First-principles data

- boron nitride (space group Fmm2, orthorhombic), two-dimensional crystal, 2-layer slab: HSE06@PBE calculated lowest direct bandgap 5.733 eV [measured: BN (hexagonal (h-BN), P63/mmc): smallest direct gap = 6.45 eV (film, doped, 300 K, photocurrent excitation spectroscopy)]
- Cd5SeTe4 (010) surface (space group R3m, rhombohedral), thickness t = 9.1 Å: DFT (PBE) calculated lowest direct bandgap 1.630 eV [measured: bulk Cd5SeTe4 (alloy, F-43m): band gap = 1.43 eV (photoluminescence)]